| crystal | symmetry | system | expt. | method | remark | result |
|---|---|---|---|---|---|---|
| rhombohedral SnGeSTe | No. 160 | -2.4% (0001) biaxial strain | - | CHGNet 0.3.0 (machine-learned potential) | - | lowest zone-center optical phonon frequency (negative if imaginary) -49.29 1/cm |
| cubic ScPb2PSe6 | No. 225 | - | - | PET-MAD-S 1.6 (machine-learned potential) | without LO-TO splitting | highest phonon wavenumber at q = 0 (without LO–TO splitting) 251 1/cm |
| SiGe11 | P3m1 | -0.75% uniaxial strain along [11-20] | - | PBE | - | length of lattice vector a 4.038 Å; lattice constant c 20.01 Å; ρ_calc 4.884 g/cc; average distance from each atom to its closest neighbor 2.468 Å; shortest Si nearest-neighbour distance 2.441 Å; largest Si–ligand distance in the first coordination shell 2.460 Å |
| orthorhombic Cr3Hf2ZrN6 | No. 38 | under 12 GPa pressure | - | PBEsol | - | magnetic moment per atom 0.6 Bohr magnetons per atom |
| tetragonal CuSO4 | No. 82 | - | - | PBE | - | magnetic moment per atom 0.2 Bohr magnetons per atom |
| orthorhombic RbFeHfF7 | No. 63 | - | - | r²SCAN | - | computed E_CBM − E_VBM over the mesh k-points only (may exceed the true Eg, taken as 0 if below 0.1 eV) 1.30 eV |
| monoclinic Sn3S2Se4 | No. 12 | C2/m atomic arrangement with 44% mixed pairs | - | LDA | doubtful: it includes the strain energy of another functional's geometry | ΔEf -0.4 eV/atom |
| O'3-NaNiO2 | C2/m | - | ordered moment 1 μB (monoclinic Jahn-Teller distorted layered structure, powder, for Ni, neutron diffraction) | HSE06 | - | largest single-site spin moment (m_max) 0.908 Bohr magnetons |
| tetragonal CsFe2SiAs | No. 107 | +1% (001) biaxial strain | - | PBEsol | - | magnetic moment per atom 0.5 Bohr magnetons per atom |
| tetragonal GdCo4B4 | No. 137 | under uniaxial strain of -1.2% in the [110] direction | unstrained GdCo4B4 (P42/nmc): a = 5.043, c = 7.049 Å (298 K) | PBE | - | length of lattice vector a 4.997 Å; lattice constant c 7.020 Å; ρ_calc 8.268 g/cc; average distance from each atom to its closest neighbor 1.996 Å; shortest Co nearest-neighbour distance 2.034 Å; largest Co–ligand distance in the first coordination shell 2.116 Å |
| monoclinic CoFe | No. 12 | under uniaxial strain of +1.5% in the [010] direction | unstrained CoFe (wairauite, Pm-3m): density 8.2 g/cm³ | PBE | - | length of lattice vector a 4.899 Å; lattice constant b 8.121 Å; lattice constant c 4.896 Å; ρ_calc 8.315 g/cc; average distance from each atom to its closest neighbor 2.440 Å; shortest Co nearest-neighbour distance 2.427 Å |
| orthorhombic Al2TaNbO8 | No. 30 | -0.75% (100) biaxial strain | - | MACE-MPA-0 (machine-learned potential) | - | V/N 10 Å³ per atom |
| tetragonal ordered HgSe0.8Te0.2 | No. 119 | - | - | revPBE | - | computed bandgap 0.0 eV |
| RbPbI2Br | P4/mmm | at 4 GPa | - | optB88-vdW | - | computed bandgap 0.7 eV |
| tetragonal HgBr | No. 139 | - | formation enthalpy -206.94 kJ/mol for Hg2Br2 (β, tetragonal, 298.15 K) | LDA | doubtful: it includes the strain energy of another functional's geometry | ΔEf -0.6 eV/atom |
| Ta2O5 | I4/mmm | at 2.5 GPa | Ta2O5 (Pmmm) at ambient pressure: volume 12.73 Å³/atom (diffraction) | PBEsol | - | V/N 18 Å³ per atom |
| tetragonal CaCdF4 | No. 129 | - | - | r2SCAN+D3(BJ) | - | computed Eg^dir 3.365 eV |
| tetragonal Ga3NAs2 | No. 119 | - | - | CHGNet 0.3.0+D3(BJ) (machine-learned potential) | - | V/N 18 Å³ per atom |
| tetragonal Ba6SiGeO10 | No. 121 | -0.5% (110) biaxial strain | - | r²SCAN | - | V/N 17 Å³ per atom |
| orthorhombic Ag2CuSn | No. 25 | under uniaxial strain of +1% in the [010] direction | - | PW91 | - | computed bandgap 0.0 eV |
| TaNbCN | P4/mmm | - | - | PET-MAD-S 1.6 (machine-learned potential) | - | ΔEf -0.9 eV/atom |
| orthorhombic AgO2 | No. 63 | at the lattice parameters of CuO2 | - | PBE+D3(BJ) | - | average distance from each atom to its closest neighbor 1.998 Å; average distance from the Ag site to its 4 nearest neighbors 2.004 Å |
| orthorhombic HfTi2GeO8 | No. 44 | - | - | GLLB-SC | - | CBM effective mass 1.05 mₑ |
| tetragonal ordered Zr0.5Hf0.5O2 | No. 123 | under 10 GPa pressure | - | HSE06@PBE | - | computed bandgap 5.4 eV |